Simulation summary

When tetragonal Ba₂Fe₂OS₂F₂ (I4/mmm) (under uniaxial strain of -1.2% in the [001] direction) is calculated with DFT (PBEsol), the total magnetic moment per atom is 0.8 Bohr magnetons per atom.
We ran DFT (PBEsol) on monoclinic MnFe₅ (P2/m) (biaxially strained by +0.5% in the (010) plane) and found that its total magnetic moment per atom is 1.9 Bohr magnetons per atom.
We ran DFT (PBEsol) on rhombohedral MnBO₃ (R-3c) and found that its total magnetic moment per atom is 0.8 Bohr magnetons per atom.
When tetragonal Mn₂Pd₃Ni₃ (P4mm) is calculated with DFT-LDA, the total magnetic moment per atom is 1.1 Bohr magnetons per atom.
When monoclinic ordered Co₂Si₀.₇₅Ge₀.₂₅ (Pm) (under uniaxial strain of -1% in the [010] direction) is calculated with DFT (PBEsol), the total magnetic moment per atom is 0.1 Bohr magnetons per atom.
When Ti3FeCo8 (P63mc) is calculated with DFT (PBE), the total magnetic moment per atom is 0.8 Bohr magnetons per atom.
When cubic HfCo (Pm-3m) (in the TiCo lattice) is calculated with r2SCAN meta-GGA, the total magnetic moment per atom is 0.5 Bohr magnetons per atom.
When orthorhombic Sn₂SbVO₆ (Pmm2) is calculated with r2SCAN meta-GGA, the total magnetic moment per atom is 0.1 Bohr magnetons per atom.
When orthorhombic Mn₂InAsO₆ (Cmcm) is calculated with PBE+U, the total magnetic moment per atom is 0.0 Bohr magnetons per atom.
When elpasolite Rb₂KVF₆ (under uniaxial strain of -3.6% in the [111] direction) is calculated with WC, the total magnetic moment per atom is 0.2 Bohr magnetons per atom.
We ran r2SCAN meta-GGA on hexagonal CoPd₃ (P6₃/mmc) (P = 4 GPa) and found that its total magnetic moment per atom is 0.8 Bohr magnetons per atom. When CoPd3 (alloy, Fm-3m) at ambient pressure is measured, the saturation moment per atom is 0.85 μB (magnetic induction).
When tetragonal Ti₄NiBi₂ (I4/mcm) is calculated with DFT (PBE), the total magnetic moment per atom is 0.0 Bohr magnetons per atom.
We ran DFT (PBE) on BaY2MnO5 (Immm) (+1.6% uniaxial strain along [100]) and found that its total magnetic moment per atom is 0.5 Bohr magnetons per atom.
We ran AM05 on hexagonal Cr₂SbTe (P-6m2) (+2.4% equibiaxial strain in (0001), other strain components zero) and found that its total magnetic moment per atom is 1.5 Bohr magnetons per atom.
When cubic Be₁₅V₆Ni₈ (Fm-3m) is calculated with DFT (PBE), the total magnetic moment per atom is 0.0 Bohr magnetons per atom.
We ran r2SCAN meta-GGA on tetragonal FePtNi₆ (P4/mmm) and found that its total magnetic moment per atom is 1.0 Bohr magnetons per atom.
When α-cobalt sulfate (magnetic ordering: ferromagnetic) is calculated with HSE06 hybrid DFT, the total magnetic moment per atom is 0.5 Bohr magnetons per atom.
When trigonal CrTi₄NbN₆ (P-3m1) is calculated with DFT (PBEsol), the total magnetic moment per atom is 0.2 Bohr magnetons per atom.
We ran DFT-LDA on VSnS4 (P3m1) (+1% biaxial strain in the (0001) plane) and found that its total magnetic moment per atom is 0.2 Bohr magnetons per atom.
We ran r2SCAN meta-GGA on WMoIr2Co4 (Amm2) and found that its total magnetic moment per atom is 0.4 Bohr magnetons per atom.
When orthorhombic Co₂PtPd₂Ni₃ (Pmm2) (+4.5% shear, axes [001] and [100]) is calculated with DFT (PBE), the total magnetic moment per atom is 0.9 Bohr magnetons per atom.
We ran r2SCAN meta-GGA on Pb2TiMnO6 (P4/mmm) and found that its total magnetic moment per atom is 0.3 Bohr magnetons per atom.
When tetragonal LiCoF₄ (I4₁/amd) is calculated with r2SCAN meta-GGA, the total magnetic moment per atom is 0.7 Bohr magnetons per atom.
We ran PBE+D3(BJ) on trigonal ZrVS₄ (P-3m1) and found that its total magnetic moment per atom is 0.2 Bohr magnetons per atom.
When trigonal MnZnO₂ (P3m1) (magnetic ordering: ferromagnetic) is calculated with DFT (PBE), the total magnetic moment per atom is 1.2 Bohr magnetons per atom.
When CdI2-type iron(II) bromide (+2% [11-20] uniaxial strain, lateral dimensions fixed) is calculated with DFT-LDA, the total magnetic moment per atom is 1.3 Bohr magnetons per atom. Experiment gives unstrained FeBr2 (P-3m1) a saturation moment per atom of 1.416 μB (in a saturating field, 4.2 K, magnetization above the metamagnetic transition at 3.15 T).
We ran r2SCAN meta-GGA on tetragonal KLuMn₂F₈ (I422) and found that its total magnetic moment per atom is 0.0 Bohr magnetons per atom.
We ran DFT-LDA on tetragonal TiAuCu₂ (P4/mmm) and found that its total magnetic moment per atom is 0.1 Bohr magnetons per atom.
When trigonal Co₂Au₃In₃ (P3m1) (under uniaxial strain of -3% in the [0001] direction) is calculated with DFT-LDA, the total magnetic moment per atom is 0.3 Bohr magnetons per atom.
When tetragonal Li₃MnO₃ (P4₂/mnm) is calculated with PBE+U, the total magnetic moment per atom is 0.0 Bohr magnetons per atom.
We ran DFT-LDA on rhombohedral IrRhCo₂ (R-3m) and found that its total magnetic moment per atom is 1.0 Bohr magnetons per atom.
We ran PBE+D3(BJ) on trigonal VPtSSe₃ (P3m1) (biaxially strained by -1.6% in the (0001) plane) and found that its total magnetic moment per atom is 0.2 Bohr magnetons per atom.